First-principles data

HISS predicts that tetragonal Pt₂RhAl (space group P4/mmm, no. 123) (remark: without LO-TO splitting) has a highest Γ-point phonon frequency of 257 cm-1. r2SCAN gives rhombohedral ZnSe (space group R3m, no. 160) (remark: without LO-TO splitting) a highest Γ-point phonon frequency of 241 cm-1. In the lab, ZnSe (zincblende, F-43m) shows a highest zone-centre phonon of 207 cm⁻¹ (Raman scattering). PBEsol gives cubic CrNi₃S₄ (space group P4̄3m, no. 215) (remark: without LO-TO splitting) a highest Γ-point phonon frequency of 465 cm-1. HSE06 gives rhombohedral BiAlF₆ (space group R3̄, no. 148) (remark: without LO-TO splitting) a highest Γ-point phonon frequency of 617 cm-1. r2SCAN gives monoclinic Mg₂Si₂PSb₃ (space group C2, no. 5) (remark: without LO-TO splitting) a highest Γ-point phonon frequency of 430 cm-1. rVV10 gives trigonal ZrTi₂SSe₅ (space group P3m1, no. 156) (same cell size and shape as ZrSn₂SSe₅) (remark: without LO-TO splitting) a highest Γ-point phonon frequency of 280 cm-1. PBEsol predicts that orthorhombic CsBi₂F₇ (space group Cmmm, no. 65) (external pressure of 5 GPa) (remark: without LO-TO splitting) has a highest Γ-point phonon frequency of 494 cm-1. PET-OMat-S (machine-learned potential) gives monoclinic BaN₂ (space group C2/c, no. 15) (remark: without LO-TO splitting) a highest Γ-point phonon frequency of 1586 cm-1.